- CaGa₄O₇ [#15]: PBE+D3 theoretical lowest direct band-gap energy E_dir 2.486 eV
- NaNbS₂ [#194], in the NaNbSe₂ lattice: HSE06@PBE theoretical lowest direct band-gap energy E_dir 1.359 eV
- SrPbO₃ [#140]: HSE06@PBE theoretical lowest direct band-gap energy E_dir 0.701 eV; vs measured: SrPbO3 (Pnma): band gap = 1.76 eV (optical)
- SnPtS₄ [#12], (001) plane strained biaxially by +3%: DFT (LDA) theoretical lowest direct band-gap energy E_dir 1.000 eV